How well do first-principles methods describe BePd2 (I4/mmm)?

Lattice constant c
- measured: 9.715 Å (295 K, powder X-ray diffraction)
- calculated, DFT-r2SCAN: 9.801 Å
- calculated, DFT-PBEsol: 9.686 Å

Lattice constant a
- measured: 2.75 Å (295 K, powder X-ray diffraction)
- calculated, DFT-PBEsol: 2.743 Å
- calculated, DFT-r2SCAN: 2.752 Å